[rev-vdW-DF2] hexagonal SrMg3Pd2 in #191: E_form = -0.51 eV per atom
[DFT (PBEsol)] NaAlHfO4 in I-4: computed minimum direct energy gap = 4.117 eV
[OFR2] cubic PtGaGe in #216, on the lattice of CoGaGe: density of electronic states g(E) within roughly 0.2 eV on either side of the Fermi level = 0.292 states/eV per atom, Fermi-surface average of v_F = 9.847 10⁵ m/s
[rVV10] HfTi2S6 in P-31m, -1% biaxial strain in the (0001) plane: wavenumber of the lowest-lying optical phonon at the Brillouin zone centre (negative if imaginary) = 55.75 cm-1
[LC-ωPBE] defect stannite ZnGa2Se4 in #121: computed minimum direct energy gap = 6.592 eV; vs measured: band gap = 2.32 eV (defective stannite, single crystal, 298 K, optical absorption)
[rev-vdW-DF2] trigonal ordered WS1.5Te0.5 in #156, -1% uniaxial strain along [11-20]: computed band-gap energy = 0.51 eV
[r2SCAN+D3(BJ)] trigonal TaSnS3Se in #156: density of electronic states g(E) within roughly 0.2 eV on either side of the Fermi level = 0.414 states/eV per atom
[hybrid DFT (HSE06)] Mn2AlB2 MAB phase in #65, +2% uniaxial strain along [100], other dimensions held: computed band-gap energy = 0.00 eV; vs measured: unstrained Mn2AlB2 (Cmmm): band gap = 0 eV (metallic, no gap)
[DFT (PBEsol)] rhombohedral Ga7P2As2Sb3 in #160: wavenumber of the lowest-lying optical phonon at the Brillouin zone centre (negative if imaginary) = 29.87 cm-1
[TM] RbNaMgO2 in C2/c, +3% biaxial strain in the (001) plane, other dimensions held: computed minimum direct energy gap = 2.448 eV
[DFT (r2SCAN)] Ga2S2Te in I41md, -3% uniaxial strain along [100]: computed minimum direct energy gap = 2.431 eV
[GFN1-xTB (tight binding)] tetragonal In6AlP7 in #119: volume = 25.7 Å³/atom
[PBEsol on HSE06 bands + spin-orbit coupling] rhombohedral ordered Sc0.5In0.5N in #160, -0.75% uniaxial strain along [0001]: electron mobility (directional average, 300 K) = 947.4 cm2/V·s, electron mobility μ_e in the loading direction at room temperature = 720.8 cm2/V·s, mean electron mobility transverse to the applied stress at room temperature = 1061 cm2/V·s, 300 K hole mobility μ_p, avg. over crystal directions = 28.30 cm2/V·s, hole mobility along the stress direction at room temperature = 5.415 cm2/V·s, average hole mobility perpendicular to the stress at room temperature = 39.73 cm2/V·s
[DFT (PBEsol)] trigonal ordered Sn1.5Si1.5Pb in #156, +1% biaxial strain in the (10-10) plane, other dimensions held: wavenumber of the lowest-lying optical phonon at the Brillouin zone centre (negative if imaginary) = 29.25 cm-1
[PBEsol+D3(BJ)-ATM] orthorhombic Al3InPAsSb2 in #38 (remark: without LO-TO splitting): highest-frequency Γ mode without LO–TO splitting = 396 cm-1
[TPSSh] chalcopyrite AgAlS2 in #122: computed minimum direct energy gap = 2.885 eV; vs measured: band gap = 3.13 eV (single crystal, room-temperature gap)